TaRe (Pm-3m) by r2SCAN meta-GGA => average volume per atom 16.2 Å³/atom
zinc tungstate (ZnWO4) (P2/c) by DFT-LDA => average volume per atom 10.6 Å³/atom; vs experiment: volume = 11.07 Å³/atom (293 K, diffraction)
ordered Sr0.75Ca0.25SbN (Cm) by HSE06 hybrid DFT => average volume per atom 23.1 Å³/atom
LiCu6In (P-6m2) by DFT (PBEsol) => average volume per atom 12.7 Å³/atom
ordered YIn1.5Ga1.5N4 (P3m1) by r2SCAN meta-GGA => average volume per atom 14.6 Å³/atom
WVGeSi3 (Cm) by HSE06 hybrid DFT => average volume per atom 13.3 Å³/atom
pyrite-type lead dioxide by HISS+SOC => average volume per atom 12.2 Å³/atom; vs experiment: PbO2 (P42/mnm): volume = 13.88 Å³/atom (diffraction)
Ag2CuAl6 (P-3m1) by PET-OMAD-S (machine-learned potential) => average volume per atom 17.5 Å³/atom